DFT results

DFT (r2SCAN) predicts that Mg2CoAg (P4/mmm) (remark: doubtful: a missing or small moment may come from starting with too little spin, or none) has an atomic volume of 15.5 Å³ per atom.

When unstrained BP (F-43m) is measured, the volume is 11.68 Å³/atom (diffraction). PET-OMat-S (machine-learned potential) predicts that wurtzite boron phosphide (uniaxial strain ∥ [11-20]: -0.8%) has an atomic volume of 11.7 Å³ per atom.

DFT (r2SCAN) predicts that NaRbSeO4 (I-4) has an atomic volume of 21.7 Å³ per atom.

HISS+SOC gives Ti3Ir2Pt (P4/mmm) (+1.2% biaxial strain in the (001) plane) an atomic volume of 15.0 Å³ per atom.

AM05 gives TaAs (I41md) (+0.5% uniaxial strain along [001]) an atomic volume of 17.0 Å³ per atom.

hybrid DFT (HSE06) gives ordered TaMo1.5W0.5 (Cmmm) an atomic volume of 16.2 Å³ per atom.

GFN1-xTB (tight binding) gives ordered Sn0.5Ge1.5C3 (I-4m2) an atomic volume of 11.2 Å³ per atom.

hybrid DFT (HSE06) predicts that Hf3Pb (Cmcm) has an atomic volume of 22.2 Å³ per atom.

DFT (PBEsol) predicts that Sc2HfTe4 (Cmmm) has an atomic volume of 26.7 Å³ per atom.

SevenNet-0 (machine-learned potential) gives NaScO2 (R-3m) (under 12 GPa) (remark: doubtful: it relaxed to a cell whose proportions differ from the given one's by over 8%) an atomic volume of 13.8 Å³ per atom.

optPBE-vdW predicts that TaNbS2 (P-31m) has an atomic volume of 15.8 Å³ per atom.

PET-MAD-S 1.6+D3(BJ) (machine-learned potential) gives ordered MgSe0.125S0.125Te0.75 (Pm) an atomic volume of 30.6 Å³ per atom.

optB88-vdW predicts that YTiPdCu (F-43m) has an atomic volume of 18.3 Å³ per atom.

Experiment gives MgAl2C2 (P-3m1) a volume of 11.49 Å³/atom (298 K, diffraction). DFT (r2SCAN) gives T2-MgAl2C2 (P-3m1) an atomic volume of 11.4 Å³ per atom.

DFT (PBEsol) gives La3Lu3Bi2O6 (Cm) an atomic volume of 19.4 Å³ per atom.

DFT (r2SCAN) gives LaAlF6 (Fm-3m) an atomic volume of 17.7 Å³ per atom.